First-principles data

According to PBEsol, α-quartz-type aluminum phosphate (under biaxial strain of -0.8% in the (0001) plane) has a volume of 13.0 Å³/atom. Measurements on unstrained AlPO4 (P3121) find a volume of 12.86 Å³/atom (diffraction).

At the r2SCAN level, tetragonal Pb2CrMoO8 (I-4m2, No. 119) (remark: doubtful) shows a volume of 16.4 Å³/atom.

At the PBEsol level, ThCr2Si2-type BaPd2As2 (I4/mmm) (+2.4% biaxial strain in the (001) plane) shows a volume of 21.2 Å³/atom.

According to PBEsol, rock-salt NaCl (Fm-3m) (-1.5% uniaxial strain along [111]) has a volume of 21.8 Å³/atom. Measurements on unstrained NaCl (Fm-3m) find a volume of 21.99 Å³/atom (293 K, diffraction).

According to SevenNet-l3i5 (machine-learned potential), Hf3ZrO8 (P-1) has a volume of 11.4 Å³/atom.

According to GFN1-xTB (tight binding), orthorhombic Al4PAs3 (Pmm2, No. 25) (under biaxial strain of +1% in the (001) plane) has a volume of 21.7 Å³/atom.

At the SevenNet-0 (machine-learned potential) level, rhombohedral PdZnPb2O6 (R3, No. 146) shows a volume of 13.1 Å³/atom.

According to PET-MAD-S 1.6 (machine-learned potential), Pb2Hg3SeTe4 (Imm2) has a volume of 37.3 Å³/atom.

At the PET-OMAD-S (machine-learned potential) level, PdAu (R-3m) (-1.5% biaxial strain in the (10-10) plane) shows a volume of 15.5 Å³/atom.

According to LDA, wurtzite zinc selenide (P6_3mc, No. 186) has a volume of 21.6 Å³/atom. Measurements on it find a volume of 22.39 Å³/atom (diffraction).

At the MACE-MPA-0 (machine-learned potential) level, Ti3W9Al4 (C2) (+1.6% biaxial strain in the (001) plane) shows a volume of 15.9 Å³/atom.

At the SevenNet-l3i5 (machine-learned potential) level, RuSi2 (Fm-3m) shows a volume of 15.3 Å³/atom.

At the PET-OMat-S (machine-learned potential) level, orthorhombic In2Ga2PAs2Sb (Pmm2, No. 25) shows a volume of 27.3 Å³/atom.

According to PET-OMat-S (machine-learned potential), Co3Cu3Cd2N2 (P-4m2) has a volume of 11.9 Å³/atom.

According to PBEsol, triclinic In8HfSiO16 (P-1, No. 2) (at 6 GPa) has a volume of 12.6 Å³/atom.

At the SevenNet-0 (machine-learned potential) level, AlGaMgO4 (R3m) shows a volume of 10.5 Å³/atom.